Calculated properties

Measurements on LiCoO2 (R-3m) find a volume of 8.06 Å³/atom (diffraction). With SevenNet-0 (machine-learned potential), we obtain for O3-LiCoO₂ an average volume per atom of 8.2 A^3/atom. Calculations on RuCo₂PdSi₈ [No. 47] (external pressure of 12 GPa) with PBEsol yield an average volume per atom of 13.0 A^3/atom. With rev-vdW-DF2, we obtain for MgSnO₂ [No. 38] an average volume per atom of 13.9 A^3/atom. Calculations on Ta₃W₅ [No. 47] with PBEsol yield an average volume per atom of 16.3 A^3/atom. In the lab, Ag (Fm-3m) shows a volume of 17.05 Å³/atom (293 K, diffraction). With LAK, we obtain for Ag [Fm-3m] an average volume per atom of 19.3 A^3/atom. In the lab, Ba3BPO3 (P63/mmc) shows a volume of 22.13 Å³/atom (diffraction). Calculations on Ba₃BPO₃ [No. 194] with r²SCAN yield an average volume per atom of 22.4 A^3/atom. Calculations on PtAu [No. 166] with r²SCAN yield an average volume per atom of 16.3 A^3/atom. Experiment gives unstrained LaPd3 (Pm-3m) a volume of 18.98 Å³/atom (diffraction). With PBEsol, we obtain for L12 LaPd₃ (biaxial ε∥ = -1%, (001) plane) an average volume per atom of 17.7 A^3/atom.